Within SCAN+rVV10, VHg in #166 (remark: not the ground state; doubtful: it relaxed to a cell whose proportions differ from the given one's by over 8%) is found to have a cell volume per atom of 18.5 Å³/atom.
Ru₂Al₂Co in #160 was studied in PBEsol, where its cell volume per atom equals 13.3 Å³/atom.
Sr₂SiCN₄ in #12 was studied in r2SCAN, where its directionally averaged hole effective mass (harmonic mean) equals 1.322 mₑ.
TiNbGaC in #187 was studied in TM, where its cell volume per atom equals 13.8 Å³/atom.
ZrMo2S8 in P-3m1 was studied in rev-vdW-DF2, where its cell volume per atom equals 25.0 Å³/atom.
MgCdZn2S4 in I-42m (+2.25% biaxial strain in the (001) plane, other dimensions held) was studied in r2SCAN, where its effective mass of electrons equals 0.21 mₑ.
IrNi5 in P-62m (at 4 GPa) was studied in PBEsol+DMFT, where its highest long-lived on-site d-electron moment in the paramagnetic (PM) phase equals 0.278 μB, its maximum short-time (τ = 0) d-shell moment equals 1.059 μB and its m*/m_band equals 1.725.
Within PBEsol, In₃Al₂P₂N₂As in #6 (under uniaxial strain of +3% in the [001] direction, other dimensions fixed) is found to have a calculated energy gap of 0.00 eV.
Within PBEsol, Rb4Mg2SnSi in Amm2 (on the lattice of Cs4Mg2SnSi) is found to have a B0 of 9 GPa.
Within LDA, Sc₃IrRhPb in #139 (I4/mmm ordering, 100% unlike pairs) is found to have a calculated energy gap of 0.00 eV.
Ti3Se2Te4 in P-3m1 was studied in rVV10, where its frequency of the lowest Γ-point optical mode (negative values denote imaginary frequencies) equals 22.06 cm^-1.
URuSn5 in P4/mmm was studied in PBEsol, where its aggregate shear-wave velocity VS equals 2.152 km/s and its Debye temperature ΘD from the average sound velocity equals 253.3 K.
Within r2SCAN, MgHfPtZn in P42/mmc (+3.6% biaxial strain in the (001) plane) is found to have an εzz (z normal to the (001) plane) of -5.004 %.
Nb₄FeIr₃ in #139 was studied in SevenNet-0 (machine-learned potential), where its E_form equals -0.32 eV per atom.
C6HF5O in Cc (-1% uniaxial strain along [100]) was studied in HSE06+D3(BJ), where its calculated energy gap equals 4.33 eV.
ZrIrCo in #74 (-1% (010) biaxial strain) was studied in r2SCAN, where its cell volume per atom equals 14.9 Å³/atom.
Within r2SCAN, Ni₃Pd₂CuSn₂ in #6 is found to have a density of 10.21 g/cm^3, a mean nearest-neighbour distance of 2.591 Å, a unit-cell parameter a of 5.357 Å, a lattice constant b of 4.387 Å, a lattice constant c of 5.439 Å and a β angle of the conventional unit cell of 118.7 degrees.
In₃GaTeSe₂S in #1 was studied in r2SCAN+D3(BJ), where its cell volume per atom equals 29.3 Å³/atom.
Within PBEsol, KSc₂Cl₆ in #162 is found to have an E_form of -2.12 eV per atom.
Ti2SiGe in C2/m (+0.5% biaxial strain in the (100) plane) was studied in WC, where its density of states N(E) averaged over approximately EF ± 0.2 eV equals 0.566 states/eV per atom.
γ′-Ni₃Al (-2% (001) biaxial strain) was studied in PET-OMat-S (machine-learned potential), where its cell volume per atom equals 11.1 Å³/atom.
Within LDA, LaCeCu₂Ge₂ in #187 is found to have an E_form of -0.60 eV per atom.
Within r2SCAN+D3(BJ), C₃H₅N₃O₄ in #9 (P = 6 GPa) is found to have a unit-cell parameter a of 3.153 Å, a lattice constant b of 16.56 Å, a lattice constant c of 8.744 Å, a density of 2.140 g/cm^3, a mean nearest-neighbour distance of 1.121 Å and a minimum first-shell coordination distance d_min of H of 1.018 Å. When C3H5N3O4 (Cc) is measured, a = 3.622, b = 17.385, c = 9.026 Å (single crystal, 173 K, single-crystal X-ray diffraction, on the paper's own axes).
Sc₃SiS₂ in #71 (+1% (001) biaxial strain, out-of-plane dimension fixed) was studied in r2SCAN, where its mean nearest-neighbour distance equals 2.663 Å, its minimum first-shell coordination distance d_min of S equals 2.674 Å and its longest S bond length in the first coordination shell equals 2.682 Å.